First-principles data

Compound & Symmetry & System & Theory & Remark & Result & experimental value \\
\hline
LiGe2H3O5 & P1 & - & DD-RSH-CAM & - & calculated smallest direct gap 6.267 eV & - \\
wurtzite gallium phosphide & P6$_3$mc, No. 186 & +1% isotropic strain within the (11-20) plane & PBEsol & without LO-TO splitting & highest zone-center phonon 357 cm⁻¹ & unstrained GaP (zinc blende, F-43m): highest zone-centre phonon = 367.3 cm⁻¹ (300 K, Raman scattering) \\
RbCdClBr$_2$ & P2$_1$/m, No. 11 & +1.5% isotropic strain within the (001) plane & r2SCAN & without LO-TO splitting & highest zone-center phonon 258 cm⁻¹ & - \\
TiSiC$_2$ & Pmc2$_1$, No. 26 & - & PBEsol & doubtful: it relaxed to a cell whose proportions differ from the given one's by over 8%; without LO-TO splitting & highest zone-center phonon 838 cm⁻¹ & - \\